Simulation summary

* GaP, sheet: HSEsol theoretical band gap 0.00 eV
* L10 FePd (P4/mmm): GGA-PBEsol volume 13.2 Å³/atom
* V3Ag2La2O10 (I4/mmm): PBE+U largest spin moment on one atom 1.020 μB
* Sn3GeO8 (Immm), +1.5% uniaxial strain parallel to [010]: GGA-PBEsol theoretical smallest direct gap 0.308 eV
* Ag5HgSbO6 (P-31c): r2SCAN0 theoretical band gap 1.56 eV
* BiBa2ScO6 (Fm-3m), P4/mmm chemical order, 100% hetero-pairs: AM05 (remark: doubtful) mean electron effective mass 0.53 m_e
* TaO2F (P4/mmm), -3.6% uniaxial strain parallel to [001]: GW (G0W0 from PBE) theoretical smallest direct gap 4.192 eV; vs experiment: unstrained TaO2F (perovskite-type with empty A site, Pm-3m): band gap 4.1 eV (powder, diffuse reflectance)
* hexagonal YAlO3 (P63/mmc): r2SCAN meta-GGA (remark: doubtful) energy relative to the Pm-3m structure -4.86 meV/atom
* Ru2Ta4C3N3 (P-62m), cell parameters taken from Ta4Nb2C3N3: GGA-PBE (remark: doubtful) density of states within about 0.4 eV of the Fermi level 0.562 states/eV per atom
* cubic ReO3 (Pm-3m): GGA-PBE (remark: doubtful) density 7.123 g/cm³, mean distance to the nearest neighbour 1.897 Å, mean distance from the Re site to its 6 nearest neighbours 1.897 Å; vs experiment: density 7.43 g/cm³
* HfTiN2 (P-6m2), -2% biaxial strain in the (11-20) plane: GGA-PBEsol volume 10.1 Å³/atom
* Si4Ge3C (P-43m): GGA-PBE volume 18.4 Å³/atom
* AlInYN3 (P-3m1), P-3m1 chemical order, 33% hetero-pairs: r2SCAN meta-GGA hole mass (harmonic mean over directions) 0.674 m_e, energy relative to the P3m1 order 2.145 meV/atom
* MoWSe4 (P-6m2), +1.2% (0001) biaxial strain: GFN1-xTB (tight binding) lowest optical phonon at the zone centre (negative if imaginary) 19.32 cm⁻¹
* SnGeTe2 (R-3m), -1% uniaxial strain parallel to [11-20]: PET-OMat-S (machine-learned potential) volume 29.8 Å³/atom
* Mo3WS8 (P-6m2): DFT-LDA (remark: doubtful: it includes the strain energy of another functional's geometry) formation energy -1.07 eV/atom
* B20 CoSi, under uniaxial strain of +2% in the [001] direction, other dimensions fixed: GGA-PBEsol theoretical band gap 0.00 eV
* BiLi6As (P4/mmm): r2SCAN meta-GGA elastic Debye temperature 340.9 K
* Ti5SnN8 (R-3m), cell parameters taken from SnGe5N8: GGA-PBEsol hole mass (harmonic mean over directions) 0.545 m_e
* In4P2AsBi (R3m): GGA-PBE density 5.510 g/cm³, mean distance to the nearest neighbour 2.649 Å, lattice constant a 4.392 Å, lattice constant c 43.57 Å, mean distance from the Bi site to its 4 nearest neighbours 2.881 Å
* Cu2O (Pn-3m), +1.2% biaxial strain in the (001) plane: r2SCAN meta-GGA volume 12.9 Å³/atom; vs experiment: unstrained Cu2O (Pn-3m): volume 12.97 Å³/atom (diffraction)
* cubic CdS (F-43m), -1.5% uniaxial strain parallel to [001]: GW (G0W0 from PBE) theoretical smallest direct gap 1.892 eV; vs experiment: unstrained CdS (zincblende, F-43m): band gap 2.4 eV (300 K, direct)
* TiHfSi2O8 (Immm): r2SCAN meta-GGA lowest optical phonon at the zone centre (negative if imaginary) 73.76 cm⁻¹
* ZnCd2S2Se (P3m1): PBE0 theoretical smallest direct gap 2.114 eV